DFT results

Ta2IrB2 (P4/mbm)
functional: DFT (r2SCAN)
lattice parameter along the a axis: 5.729 Å
unit-cell parameter c: 3.648 Å

orthorhombic RuB2, Ga substitutional on Ru, substituted fraction x = 1/8
functional: DFT (r2SCAN)
lattice parameter along the a axis: 2.856 Å
length of lattice vector b: 4.667 Å
unit-cell parameter c: 4.050 Å
⟨d⟩ from the doped site to its 8 NNs: 2.246 Å
volume change per atom: 0.415 %

tetragonal IrV
functional: DFT (r2SCAN)
lattice parameter along the a axis: 2.737 Å
unit-cell parameter c: 3.642 Å
measured: a = 2.77, c = 3.651 Å (diffraction)

Ag14GaSn (Amm2)
functional: DFT (r2SCAN)
lattice parameter along the a axis: 9.437 Å
length of lattice vector b: 5.852 Å
unit-cell parameter c: 10.22 Å

wolframite WNiO4, Sb substitutional on W, with 25% antimony
functional: DFT (r2SCAN)
remark: not the ground state
lattice parameter along the a axis: 4.557 Å
length of lattice vector b: 5.629 Å
unit-cell parameter c: 4.929 Å
⟨d⟩ from the doped site to its 6 NNs: 2.001 Å
volume change per atom: -0.598 %

RbYIn2Cl6 (R3)
functional: DFT (PBEsol)
lattice parameter along the a axis: 7.725 Å
unit-cell parameter c: 19.43 Å

rubidium potassium sodium antimonide (RbKNaSb) (P-3m1), As substitutional on Sb, substituted fraction x = 1/8
functional: hybrid DFT (HSE06)
lattice parameter along the a axis: 5.639 Å
unit-cell parameter c: 11.35 Å
⟨d⟩ from the doped site to its 11 NNs: 3.566 Å
volume change per atom: -1.613 %

HgZn4SSe4 (Cm)
functional: DFT (r2SCAN)
lattice parameter along the a axis: 6.968 Å
length of lattice vector b: 12.07 Å
unit-cell parameter c: 16.79 Å

Nb7Ru (I4/mmm)
functional: DFT (r2SCAN)
lattice parameter along the a axis: 4.603 Å
unit-cell parameter c: 13.08 Å
theoretical density: 9.005 g/cm^3
average distance from each atom to its closest neighbor: 2.807 Å
minimum nearest-neighbour distance: 2.802 Å

yttrium scandium nitride (Y3Sc4N7) (R-3m), Sr substitutional on Y (site 1 of 2), substituted fraction x = 1/9
functional: DFT (r2SCAN)
lattice parameter along the a axis: 3.315 Å
unit-cell parameter c: 56.93 Å
⟨d⟩ from the doped site to its 6 NNs: 2.527 Å
volume change per atom: 1.020 %

strontium gold germanide (Sr2Au6Ge3) (P31m), In substitutional on Au (3-fold site), substituted fraction x = 1/18
functional: DFT (r2SCAN)
lattice parameter along the a axis: 7.905 Å
unit-cell parameter c: 4.577 Å
⟨d⟩ from the doped site to its 3 NNs: 2.830 Å
volume change per atom: 1.736 %

tantalum sulfide (TaS4) (C2/c), I substitutional on S (site 4 of 4), substituted fraction x = 1/32
functional: r²SCAN+D3(BJ)
lattice parameter along the a axis: 13.04 Å
length of lattice vector b: 10.81 Å
unit-cell parameter c: 7.032 Å
average nearest-neighbor distance at the doped site: 2.862 Å
volume change per atom: 2.979 %

Ti2PtAl3 (Imma)
functional: DFT (r2SCAN)
lattice parameter along the a axis: 3.921 Å
length of lattice vector b: 3.947 Å
unit-cell parameter c: 23.93 Å

copper tin tungsten selenide (Cu6SnWSe8) (I-4m2)
functional: DFT (PBEsol)
lattice parameter along the a axis: 7.921 Å
unit-cell parameter c: 11.18 Å

Ga3In3P4Sb2 (P1)
functional: DFT (r2SCAN)
lattice parameter along the a axis: 4.161 Å
length of lattice vector b: 8.448 Å
unit-cell parameter c: 9.381 Å

orthorhombic ZrCaO3, K substitutional on Zr, substituted fraction x = 1/8
functional: hybrid DFT (HSE06)
lattice parameter along the a axis: 5.811 Å
length of lattice vector b: 8.156 Å
unit-cell parameter c: 5.637 Å
⟨d⟩ from the doped site to its 6 NNs: 2.489 Å
volume change per atom: 3.979 %